DFT results

- La3B2N5 [P21/c, No. 14]: r2SCAN meta-GGA volume 13.7 Å³ per atom [experiment: volume 13.70 Å³/atom (diffraction)]
- intermetallic SrPd3Bi2 [C2/m, No. 12]: r2SCAN+rVV10 volume 22.4 Å³ per atom
- intermetallic Y10In3Bi3 [P-62m, No. 189]: DFT (PBEsol) volume 28.2 Å³ per atom
- ScVSi (scandium vanadium silicide) [P4/nmm, No. 129]: DFT (PBEsol) volume 16.1 Å³ per atom
- HfV3O9 [Cc]: r2SCAN+U volume 16.8 Å³ per atom
- NaZn2GaTe4 (sodium zinc gallium telluride) [I-4, No. 82]: r2SCAN meta-GGA volume 31.2 Å³ per atom
- La3AlO (lanthanum aluminum oxide) [Pm-3m, No. 221]: r2SCAN meta-GGA volume 25.6 Å³ per atom
- intermetallic Ti3Mn2Cd [P4/mmm, No. 123]: r2SCAN meta-GGA volume 15.0 Å³ per atom